| Crystal | Symmetry | observed | Functional | Result |
|---|---|---|---|---|
| La2PtAl | Amm2 | - | r2SCAN | reflectance at 450 nm 51 %; reflectance at 550 nm 57 %; reflectance at 633 nm 59 %; reflectance at 650 nm 59 % |
| BaMg4Pd2 | P42/mnm | - | r2SCAN | reflectance at 450 nm 59 %; reflectance at 550 nm 63 %; reflectance at 633 nm 66 %; reflectance at 650 nm 67 % |
| MgHf2Zr3 | P4/mmm, #123 | - | r2SCAN | volume per atom 23.0 Å³/atom |
| C6H15N3O7 | P2_1, #4 | volume 8.83 Å³/atom (293 K, diffraction) | r2SCAN+rVV10 | volume per atom 8.3 Å³/atom |
| Ba4SnSb | I4_1/amd, #141 | - | r2SCAN | total DOS at the Fermi energy calculated with SOC 0.35 per eV per atom |
| ordered Zr0.5Ti0.5Fe | P4/mmm, #123 | - | r2SCAN | 4d orbital population per Zr atom (occupied states) 3.2; Zr 4d-band center vs. EF (occupied states) -2.13 eV; 3d orbital population per Ti atom (occupied states) 2.9; Ti 3d-band center vs. EF (occupied states) -1.77 eV; 3d orbital population per Fe atom (occupied states) 6.8; Fe 3d-band center vs. EF (occupied states) -2.01 eV |
| CoPa2S6 | P21/c | - | r2SCAN | magnitude of ms(Co) with SOC 0.91 μ_B; total spin magnetization with SOC 0.99 μB per formula unit |
| YAuGa4 | Cmcm, #63 | - | r2SCAN | ρλ along the worst axis 19.8 ×10⁻¹⁶ Ω m² |
| MgScHfS4 | Imma, #74 | - | r2SCAN | shear modulus μ 27.1 GPa; Young's modulus 73.3 GPa; ν 0.35; density ρ 4.17 g/cm³; incompressibility K 81.8 GPa; Ranganathan–Ostoja-Starzewski anisotropy index 0.45 |
| Y3Rh3In2Sn | Amm2, #38 | - | r2SCAN | Fermi-level density of states 0.61 per eV per atom |
| Ca4Ag3Ga | Pmm2, #25 | - | r2SCAN | reflectance at 450 nm 58 %; reflectance at 550 nm 66 %; reflectance at 633 nm 66 %; reflectance at 650 nm 68 % |
| Sc5MgAu6 | Immm, #71 | - | r2SCAN | λ at the reflectance dip 460 nm; R at the reflectance dip 30 % |